When CuFeO2 (delafossite, rhombohedral, R-3m) is measured, the saturation moment per atom is 1.25 μB (powder, in a saturating field, 8 K, pulsed-field magnetization).
Task: estimate the HSE result for CuFeO₂ (space group P6₃/mmc) (spins parallel).
Answer: magnetization M 0.25 Bohr magnetons per atom

Q: What does GGA-PBEsol give for V2RuNi3 (space group P4/mmm)?
A: The compression modulus is 246 GPa.

Task: estimate the GGA-PBEsol result for CoNi4Cu2 (space group C2/m).
Answer: compression modulus 212 GPa

Q: What does HSEsol give for La4NiO8 (space group Cmmm) (+1% uniaxial strain along [001])?
A: The calculated min. direct gap is 2.063 eV.

Q: What does rVV10 give for C₂₀H₁₆Br₄FeS₈Se₈ (space group P-1)?
A: The mean atomic volume is 15.6 A^3/atom.

Q: What does rMS-RPBEl give for SiGe (space group P4322)?
A: The formation energy from the elements is 0.02 eV atom⁻¹.

Task: estimate the GGA-PBEsol result for Ag2CuSn2 (space group C2/m).
Answer: mean atomic volume 18.9 A^3/atom

Q: What does PBEsol+D3(BJ) give for GeO₃Sn (space group Cmcm) (remark: doubtful)?
A: The harmonic mean of the directional hole effective masses is 0.487 m_0.

Q: What does PET-OMAD-S (machine-learned potential) give for Hg₄PbS₃Se₂ (space group C2/m)?
A: The formation energy from the elements is -0.17 eV atom⁻¹.

Task: estimate the BEEF-vdW result for Ta2O5 (space group Pnma).
Answer: median optical transition energy E_med 7.105 eV

Q: What does M06-SX give for NbSe₈Sn₂Ti (space group P3m1)?
A: The calculated electronic band gap is 0.00 eV.

Q: What does HSE06+BSE give for InTaO4 (space group Cmcm) (-2.4% biaxial strain in the (001) plane)?
A: The n_BSE(589 nm) is 1.972.

Task: estimate the r²SCAN result for AuCa₂Pt (space group Amm2).
Answer: lowest zone-center optical phonon frequency (negative if imaginary) 66.48 cm^-1

Task: estimate the PET-OMat-S (machine-learned potential) result for Fe2Co3Pt (space group P-3m1) (-1.2% uniaxial strain along [0001]).
Answer: mean atomic volume 12.1 A^3/atom

Task: estimate the SG4 result for Pt₃SnTe₈ (space group P-3m1) (+2% biaxial strain in the (0001) plane).
Answer: DOS within ~0.4 eV of EF 0.399 states/eV per atom

Q: What does r²SCAN give for Au₂Ti (space group I4/mmm) (+2.4% shear strain between [100] and [001])?
A: The magnetization M is 0.19 Bohr magnetons per atom.

Task: estimate the r²SCAN result for Ca4TeSF4 (space group Cmmm) (-1.2% uniaxial strain along [010]).
Answer: lattice constant a 5.446 Å, unit-cell edge length b 12.18 Å, cell length c 5.448 Å, density 3.641 g cm⁻³, mean distance to the closest neighbouring atom 2.504 Å and d_min(Ca–first shell) 2.320 Å

Q: What does SevenNet-0 (machine-learned potential) give for BiO₃Ti (space group P6₃/mmc)?
A: The Hill-averaged shear modulus GH is 28.10 GPa, the aggregate Young's modulus Y (VRH) is 79.20 GPa, the c11 is 173.3 GPa, the c12 is 149.8 GPa, the c13 is 118.5 GPa and the c33 is 189.0 GPa.

Q: What does PET-OMat-S (machine-learned potential) give for AgAlIrNb (space group P4₂/mmc)?
A: The formation energy from the elements is -0.19 eV atom⁻¹.

Q: What does r²SCAN give for CoInRu₄ (space group Pm) (on the lattice of CoInNi4)?
A: The DOS within ~0.2 eV of EF is 1.009 states/eV per atom.

Q: What does MACE-MPA-0 (machine-learned potential) give for Ga₂Ir₄MgV (space group P4/mmm)?
A: The lowest zone-center optical phonon frequency (negative if imaginary) is 72.31 cm^-1.

Q: What does WC give for In₄O₈Si (space group C2/m) (at 4 GPa)?
A: The mean atomic volume is 12.4 A^3/atom.

Task: estimate the r²SCAN result for Al₂Ga₄InSb₇ (space group R3m) (-4.5% biaxial strain in the (0001) plane).
Answer: out-of-plane strain normal to (0001) 2.363 %

Q: What does HSE give for Ba₂O₄V (space group I4/mmm)?
A: The Hill-averaged shear modulus GH is 53.08 GPa, the aggregate Young's modulus Y (VRH) is 135.1 GPa, the c11 is 193.3 GPa, the c12 is 60.19 GPa, the c13 is 58.89 GPa and the c33 is 152.6 GPa.

Q: What does GGA-PBEsol give for IrMn₃ (space group I4/mmm) (+2.4% biaxial strain in the (001) plane)?
A: The magnetization M is 0.38 Bohr magnetons per atom.

Task: estimate the rev-vdW-DF2 result for ordered VS₀.₈Se₁.₂ (space group P3m1).
Answer: formation energy from the elements -0.84 eV atom⁻¹

Q: What does PET-OMat-S+D3(BJ) (machine-learned potential) give for ZrGeSeTe3 (space group Cmc21)?
A: The mean atomic volume is 27.5 A^3/atom.

Task: estimate the r²SCAN result for TiVMo2N4 (space group P3m1) (on the lattice of ZrVMo2N4).
Answer: DOS within ~0.2 eV of EF 0.492 states/eV per atom

Q: What does r²SCAN give for HfPt₂ (space group I4/mmm)?
A: The mean atomic volume is 17.2 A^3/atom.

Task: estimate the r2SCAN+rVV10 result for Br₄I₂Sn₃ (space group P-3m1) (-2% biaxial strain in the (0001) plane).
Answer: calculated min. direct gap 2.083 eV

Q: What does HSE06+D3 give for Hf₂S₅Se₃Zr₂ (space group Pm)?
A: The calculated min. direct gap is 1.289 eV.

Task: estimate the HSE result for Bi₂GaSc (space group Ama2) (on the lattice of GaAlBi2).
Answer: calculated min. direct gap 0.804 eV